Simulation summary

- Ag<sub>3</sub>PS<sub>4</sub> (space group Pmn2<sub>1</sub>, No. 31): DSH calculated largest energy gap near the Fermi level 2.675 eV, calculated occupied-unoccupied gap 2.675 eV; vs measured: band gap 2.43 eV (powder, diffuse reflectance)
- ScPtNiSn (110) (space group F-43m, No. 216), 4.5 Å thick layer: SOGGA mean density of states in a window of roughly ±0.2 eV centred on E<sub>F</sub> 0.745 states/eV per atom